First-principles data

FrCsPtH$_2$ in P4/mmm, superlattice with 2/2 periodicity by HSE06 => volume 27.7 Å³ per atom
ordered Hf$_{0.5}$Ti$_{0.5}$W$_2$N in P2$_1$/m, superlattice with 2/2 periodicity by r2SCAN => volume 13.4 Å³ per atom
YSn in Cmcm by r2SCAN => volume 27.5 Å³ per atom
AlGaN2 in P-4m2, 3 + 3 superlattice by PBEsol => volume 10.9 Å³ per atom
NbPd$_2$ in Immm by SevenNet-l3i5 (machine-learned potential) => volume 16.1 Å³ per atom
Mg$_2$RuCu in P4/mmm by PBEsol => volume 14.7 Å³ per atom
Sr$_3$Zn in P4/mmm by PBEsol => volume 39.3 Å³ per atom
V$_3$Cr$_3$Sn$_2$ in R32, superlattice with 1/1 periodicity by r2SCAN => volume 14.1 Å³ per atom
tetragonal AgGaS$_2$ by PBEsol => volume 21.2 Å³ per atom [measured: volume 21.30 Å³/atom (diffraction)]
HfInN$_2$ in P4/nmm, superlattice with 2/2 periodicity by PET-OMat-S (machine-learned potential) => volume 12.6 Å³ per atom
AlSb in P4$_2$/mnm by r2SCAN+D4 => volume 30.7 Å³ per atom [measured: AlSb (F-43m): volume 28.86 Å³/atom (diffraction)]
HfSnTe₄ in #156, (1,1) superlattice by r2SCAN => volume 34.0 Å³ per atom
YNiCuZn in R3m by SevenNet-0 (machine-learned potential) => volume 17.2 Å³ per atom
HfGeN$_2$O in I4mm by r2SCAN => volume 15.2 Å³ per atom
CaRhSi in P4/nmm by LAK => volume 19.9 Å³ per atom
Mg$_2$RuAg in P4/mmm by PET-OMAD-S (machine-learned potential) => volume 15.8 Å³ per atom
MoSi2-type Ti$_2$Zn by PET-MAD-S 1.6 (machine-learned potential) => volume 16.2 Å³ per atom
CdHgSeS in R-3m, 4 + 4 superlattice by PBEsol => volume 21.3 Å³ per atom
ordered InP$_{0.5}$As$_{0.25}$Sb$_{0.25}$ in I$\bar{4}$ by PBEsol => volume 28.2 Å³ per atom
Cd4SeTe3 in R3m by Stillinger-Weber (force field) => volume 32.3 Å³ per atom
Ga2SSe2 in I41md by r2SCAN => volume 27.6 Å³ per atom
Ti$_4$CN in Pmma, superlattice with 2/2 periodicity by CHGNet 0.3.0 (machine-learned potential) => volume 12.9 Å³ per atom
Ca3SiO in Pm-3m by r2SCAN => volume 20.7 Å³ per atom [measured: Ca3SiO (Pnma): volume 20.98 Å³/atom (diffraction)]
AlGaSnBi2 in P4/nmm, 1 + 1 superlattice by PBEsol+D3 => volume 24.9 Å³ per atom
Sr$_2$CaMgCd$_2$Sb$_2$As$_2$ in Cm by MACE-MPA-0 (machine-learned potential) => volume 28.2 Å³ per atom
ordered Mg$_{0.5}$Cd$_{0.5}$At$_2$ in I$\bar{4}$, superlattice with 1/1 periodicity by PBEsol => volume 42.9 Å³ per atom
A15 Mo$_3$Ga by HSE06 => volume 14.9 Å³ per atom [measured: volume 15.06 Å³/atom (65 K, diffraction)]
α-Ti in P6$_3$/mmc by PET-MAD-S 1.6 (machine-learned potential) => volume 17.4 Å³ per atom [measured: volume 17.64 Å³/atom (diffraction)]
MnPtNi$_2$ in I$\bar{4}$m2 by PBEsol (remark: not the ground state) => volume 12.0 Å³ per atom
NbVRu4Zn2 in P4/mmm, 2 + 2 superlattice by PBEsol => volume 13.7 Å³ per atom
CaYSeS in P4/mmm, superlattice with 3/3 periodicity by HSE06 => volume 23.1 Å³ per atom
ordered GaP$_{0.5}$Sb$_{0.25}$As$_{0.25}$ in Cm, superlattice with 1/1 periodicity by r2SCAN => volume 22.9 Å³ per atom